Formula & Space group & experimental value & Functional & Remark & Result \\
\hline
Ti$_3$Mn$_3$GeSi$_2$ & P-6, No. 174 & - & DFT (r2SCAN) & - & largest atomic moment 3.15 μB; magnetisation 0.67 T; size of the spin polarisation at Fermi level 35 %; lead of parallel spins over the best other order 92 meV per magnetic atom \\
Ba3SrCa4Re8O24 & Pmm2 & - & hybrid DFT (HSE06) & - & largest atomic moment 1.32 μB; magnetisation 0.00 T; lead of parallel spins over the best other order -392 meV per magnetic atom \\
Ni$_7$Mn$_{23}$O$_{40}$ & P-1, No. 2 & - & r²SCAN+U & - & largest atomic moment 3.98 μB; magnetisation 1.25 T; lead of parallel spins over the best other order -31 meV per magnetic atom \\
Mn$_2$CrSbS$_6$ & C2/c, No. 15 & - & r²SCAN+rVV10 & - & largest atomic moment 4.03 μB; magnetisation 0.62 T; size of the spin polarisation at Fermi level 96 %; lead of parallel spins over the best other order 13 meV per magnetic atom \\
Ba$_2$NiAlN$_3$ & Pmc2$_1$, No. 26 & - & DFT (r2SCAN) & - & largest atomic moment 1.01 μB; magnetisation 0.00 T; lead of parallel spins over the best other order -61 meV per magnetic atom \\
NiFeGaO$_4$ & Imma, No. 74 & - & r²SCAN+U & - & largest atomic moment 3.78 μB; magnetisation 0.49 T; lead of parallel spins over the best other order -111 meV per magnetic atom \\
V4MnFe2 & Cmmm & - & DFT (r2SCAN) & - & largest atomic moment 2.56 μB; magnetisation 0.19 T; size of the spin polarisation at Fermi level 13 % \\
BiNbSe$_4$ & P3, No. 143 & - & r²SCAN+rVV10 & the magnetic order is undecided & largest atomic moment 0.57 μB; magnetisation 0.07 T; size of the spin polarisation at Fermi level 68 %; lead of parallel spins over the best other order 0.0 meV per magnetic atom \\
Cs$_2$BaMn$_4$P$_4$ & I4/mmm, No. 139 & - & r²SCAN+rVV10 & - & largest atomic moment 3.76 μB; magnetisation 0.00 T; lead of parallel spins over the best other order -489 meV per magnetic atom \\
CoPd$_7$Si$_4$ & P-6, No. 174 & - & DFT (r2SCAN) & the magnetic order is undecided & largest atomic moment 1.50 μB; magnetisation 0.00 T; size of the spin polarisation at Fermi level 0.00 %; lead of parallel spins over the best other order -1 meV per magnetic atom \\
Er$_2$CrFe$_2$Ge$_5$ & Ibam, No. 72 & - & DFT (r2SCAN) & 4f moments left out & largest atomic moment 2.94 μB; magnetisation 0.00 T; size of the spin polarisation at Fermi level 0.00 %; lead of parallel spins over the best other order -122 meV per magnetic atom \\
Mg$_2$Fe$_2$Se$_5$ & C2/m, No. 12 & - & r²SCAN+rVV10 & - & largest atomic moment 3.51 μB; magnetisation 0.00 T; lead of parallel spins over the best other order -338 meV per magnetic atom \\
V$_2$MoO$_5$ & C2/c, No. 15 & - & hybrid DFT (HSE06) & - & largest atomic moment 1.45 μB; magnetisation 0.00 T; lead of parallel spins over the best other order -53 meV per magnetic atom \\
Sc$_4$Fe$_7$Si & P-3m1, No. 164 & - & DFT (r2SCAN) & - & largest atomic moment 2.68 μB; magnetisation 0.00 T; size of the spin polarisation at Fermi level 0.00 %; lead of parallel spins over the best other order -26 meV per magnetic atom \\
Ti$_3$WN$_6$ & P-1, No. 2 & - & DFT (r2SCAN) & - & largest atomic moment 0.44 μB; magnetisation 0.00 T; size of the spin polarisation at Fermi level 0.00 %; lead of parallel spins over the best other order -5 meV per magnetic atom \\
KMnMoO$_4$F & Pna2$_1$, No. 33 & - & DFT (r2SCAN) & - & largest atomic moment 4.09 μB; magnetisation 0.00 T; lead of parallel spins over the best other order -45 meV per magnetic atom \\
FeNi$_2$Bi & Fm-3m, No. 225 & - & r²SCAN+rVV10 & - & largest atomic moment 3.15 μB; magnetisation 0.77 T; size of the spin polarisation at Fermi level 45 %; lead of parallel spins over the best other order 33 meV per magnetic atom \\
Ca2FeGaO5 & Ima2 & - & DFT (r2SCAN) & - & largest atomic moment 3.76 μB; magnetisation 0.00 T; lead of parallel spins over the best other order -227 meV per magnetic atom \\
β-manganese dioxide & - & ordered moment 2.34 μB (for Mn) & r²SCAN+U & - & largest atomic moment 2.52 μB; magnetisation 0.00 T; lead of parallel spins over the best other order -31 meV per magnetic atom \\
Sc$_6$Ni$_8$Pt$_8$Si$_7$ & Fm-3m, No. 225 & - & DFT (r2SCAN) & the magnetic order is undecided & largest atomic moment 0.05 μB; magnetisation 0.03 T; size of the spin polarisation at Fermi level 1 % \\
NiMoO$_3$ & Pm, No. 6 & - & r²SCAN+U & - & largest atomic moment 1.68 μB; magnetisation 0.44 T; size of the spin polarisation at Fermi level 100 %; lead of parallel spins over the best other order -46 meV per magnetic atom \\
TlMnO$_3$ & Pnma, No. 62 & - & DFT (r2SCAN) & - & largest atomic moment 3.34 μB; magnetisation 0.81 T; size of the spin polarisation at Fermi level 71 %; lead of parallel spins over the best other order 21 meV per magnetic atom \\
Bi$_2$NiHfO$_6$ & R-3m, No. 166 & - & r²SCAN+U+rVV10 & - & largest atomic moment 1.71 μB; magnetisation 0.00 T; lead of parallel spins over the best other order -6 meV per magnetic atom \\
Co$_3$Ni$_3$C & P-3m1, No. 164 & - & DFT (PBEsol) & the magnetic order is undecided & largest atomic moment 1.70 μB \\